compound & space group & system & observed & functional & remark & result \\
\hline
Ge$_{2}$SSe & P2$_{1}$/m, no. 11 & - & Ge2SSe (alloy, Pnma): smallest direct gap = 1.38 eV (polarised absorption and photoreflectance) & WC & - & calculated minimum direct band gap 1.020 eV \\
SnHfSi$_{2}$O$_{8}$ & I$\bar{4}$m2, no. 119 & - & - & GGA-PBE & - & static ε$_{r}$ 12.4 \\
PtPdSi2 & Pmn21 & under +1.6% of biaxial strain in the (001) plane (on the ordered crystal's own axes) & - & GGA-PBE & - & electronic density of states near the Fermi level (within about 0.4 eV) 0.257 states/eV per atom \\
wurtzite ZnSe & P63mc & (10-10) surface, 10.5 Å film & ZnSe (F-43m): ionisation energy = 6.82 eV (vacuum-cleaved surface) & HSE06+D3(BJ) & - & ionization potential (IP) 6.32 eV \\
Ga$_{5}$P$_{4}$As & Cm, no. 8 & - & - & GGA-PBEsol & - & bulk elastic modulus 82 GPa \\
SrBaO$_{2}$(11$\bar{2}$0) & R$\bar{3}$m, no. 166 & slab thickness = 7.6 Å & - & GGA-PBE & - & ionization potential (IP) 2.94 eV \\
HfO$_{2}$(100) & Pca2$_{1}$, no. 29 & slab thickness = 10.5 Å & HfO2 (phase not stated): electron affinity = 2.5 eV & HSE06@PBE & - & EA 1.53 eV \\
BiSbBr$_{6}$ & R3, no. 146 & isolated sheet, 3-layer slab & - & PBE+D3(BJ) & - & cleaving energy 0.19 J/m² \\
TaAlO$_{4}$(001) & P2/c, no. 13 & slab thickness = 9.9 Å & - & HSE06@PBE & - & ionization potential (IP) 8.01 eV \\
GaInSe$_{2}$ & P$\bar{3}$m1, no. 164 & isolated sheet, 4-layer slab & - & LDA & - & EA 5.12 eV \\
VHf$_{2}$CN$_{2}$(010) & Imm2, no. 44 & slab thickness = 8.9 Å & - & r2SCAN+rVV10 & not the ground state; doubtful & electronic density of states near the Fermi level (within about 0.2 eV) 0.324 states/eV per atom \\
24H-CdI2 & P3m1 & sheet, 4 layers & - & optB88-vdW & - & EA 4.00 eV \\
WC-type NbN & P-6m2 & (11-20) surface, 10.3 Å film & - & SevenNet-l3i5 (machine-learned potential) & - & E$_{surf}$ 2.75 J/m² \\
wolframite-type VInO$_{4}$(010) & P2/c, no. 13 & slab thickness = 5.7 Å & - & GGA-PBE & - & E$_{surf}$ 0.18 J/m² \\
GaScMgO$_{4}$(11$\bar{2}$0) & R3m, no. 160 & slab thickness = 6.6 Å & - & GGA-PBEsol & - & EA 2.68 eV \\
NiCo$_{3}$Pd$_{2}$O$_{6}$(100) & C2/m, no. 12 & slab thickness = 7.1 Å & - & PET-OMat-S (machine-learned potential) & - & E$_{surf}$ 0.88 J/m² \\
Cu$_{3}$Co$_{3}$Fe$_{2}$ & P4mm, no. 99 & - & - & LDA & doubtful: it includes the strain energy of another functional's geometry & formation energy per atom 0.11 eV/atom \\
L10 PtNi(110) & - & slab thickness = 3.8 Å & - & GGA-PBEsol & - & E$_{surf}$ 2.44 J/m² \\
TiZrRuN$_{3}$ & P3m1, no. 156 & - & - & GGA-PBE & - & electronic density of states near the Fermi level (within about 0.4 eV) 0.381 states/eV per atom \\
PtSSe & P2$_{1}$/m, no. 11 & isolated sheet, 2-layer slab & - & optB88-vdW & - & cleaving energy 0.44 J/m² \\
Bi$_{2}$Sb$_{2}$Se$_{3}$Te$_{3}$ & Cm, no. 8 & isolated sheet, 2-layer slab & - & r2SCAN+rVV10 & doubtful & EA 5.00 eV \\
AlY$_{2}$Si$_{2}$ & Immm, no. 71 & - & - & GGA-PBE & - & electronic density of states near the Fermi level (within about 0.2 eV) 0.485 states/eV per atom \\
Hf$_{2}$NP & R$\bar{3}$m, no. 166 & - & - & GGA-PBE & - & atomic volume 14.7 Å³ per atom \\
ilmenite TiNiO$_{3}$(10$\bar{1}$1) & R$\bar{3}$, no. 148 & slab thickness = 8.4 Å & - & HSE03 & - & net magnetic moment μ 0.40 μB per atom \\